With r²SCAN, we obtain for PbGd2O2 (I4/mmm) a volume of 21 Å³ per atom. With r2SCAN+rVV10, we obtain for Sr2CeTi2O7 (I4/mmm) a volume of 13 Å³ per atom. Calculations on Ti2Nb2C3 (C2/m) with r²SCAN yield a volume of 12 Å³ per atom. With r²SCAN, we obtain for Ti3WRh2 (P-3m1) a volume of 15 Å³ per atom. Calculations on Zr4CN3 (Pm-3m) with r²SCAN yield a volume of 12 Å³ per atom. Calculations on Zn16Ge15SiO48 (R3) with r2SCANh yield a volume of 10 Å³ per atom. Calculations on ZrSnO4 (P2/c) with r²SCAN yield a volume of 12 Å³ per atom. With r2SCAN+U, we obtain for Mo31O45(TeO3) (R3) a volume of 12 Å³ per atom. Calculations on NdNiSb (F-43m) with r²SCAN yield a volume of 23 Å³ per atom. With r2SCANh, we obtain for zinc-blende InSb (F-43m) a volume of 35 Å³ per atom. In the lab, InSb (F-43m) shows a volume of 33.98 Å³/atom (diffraction). With r²SCAN, we obtain for rock-salt CaS (Fm-3m) a volume of 23 Å³ per atom. When it is measured, the volume is 23.03 Å³/atom (diffraction). With r2SCAN0, we obtain for Y8Sc7CrO24 (P-1) a volume of 12 Å³ per atom. With r²SCAN, we obtain for Ti7MoO8(SO4)8 (P1) a volume of 13 Å³ per atom. With r²SCAN, we obtain for La2ZnO4 (Cmce) a volume of 14 Å³ per atom. With r2SCAN+rVV10, we obtain for half-Heusler ScPdBi a volume of 22 Å³ per atom. With r2SCAN+rVV10, we obtain for ordered Mg0.25Cd0.25Zn0.5Te (I-4) a volume of 31 Å³ per atom. Calculations on Ca3Si2P4 (P21/c) with r²SCAN yield a volume of 22 Å³ per atom. With PBE0, we obtain for SrMg2O3 (Immm) a volume of 12 Å³ per atom. With r2SCAN+rVV10, we obtain for SrIn2As2 (P63/mmc) a volume of 28 Å³ per atom. Calculations on NiAs-type PtSn with r²SCAN yield a volume of 20 Å³ per atom. In experiments on PtSn (P63/mmc), the volume is 19.91 Å³/atom (diffraction). With r²SCAN, we obtain for Gd2Co2Al (Immm) a volume of 19 Å³ per atom. Experimentally, it has a volume of 19.27 Å³/atom (diffraction). With r²SCAN, we obtain for Ti3Ge (P42/n) (non-spin-polarized) a volume of 17 Å³ per atom. With r²SCAN, we obtain for TiAl3 (I4/mmm) a volume of 16 Å³ per atom. Calculations on Ta2GaSi (P63/mmc) (non-spin-polarized) with r²SCAN yield a volume of 17 Å³ per atom.